DFT results

PBE run on ScNbO4 in P-4m2 finished: volume = 11 Å3/atom
PET-OMAD-S+D3(BJ) (machine-learned potential) run on ordered Hf₀.₇₅Ti₀.₂₅O₂ in I4̄2m, at 8 GPa finished: volume = 10 Å3/atom
PBEsol run on W₅Si₃ (pentatungsten trisilicide) in I4/mcm, -1% uniaxial strain along [001] finished: volume = 14 Å3/atom
MACE-MPA-0 (machine-learned potential) run on Li2NbBiO6 in R3 finished: volume = 12 Å3/atom
PET-OMat-S (machine-learned potential) run on CaGa₂ intermetallic in Fd3̄m finished: volume = 21 Å3/atom
PBE run on LaPd2Si2 in I4/mmm finished: volume = 18 Å3/atom
PBE+U run on Sr₂NiAsO₆ in Fm3̄m finished: volume = 12 Å3/atom
r2SCAN run on tantalum silicide Ta₃Si in P4₂/n finished: volume = 17 Å3/atom
PBE+D3(BJ)+U run on wurtzite copper monochloride finished: volume = 19 Å3/atom; vs experiment: volume 21.25 Å³/atom (diffraction)
r2SCAN run on Sc2InN3 in P4/mmm, +1.5% uniaxial strain along [001] finished: volume = 12 Å3/atom
PBE run on rubidium cadmium hafnium selenide Rb₂CdHfSe₄ in P6̄m2, +1.5% biaxial strain in the (0001) plane finished: volume = 37 Å3/atom
non-SCC DFTB (tight binding) run on alpha-cristobalite silicon(IV) oxide in P4₁2₁2 finished: volume = 14 Å3/atom; vs experiment: volume 14.36 Å³/atom (301 K, diffraction)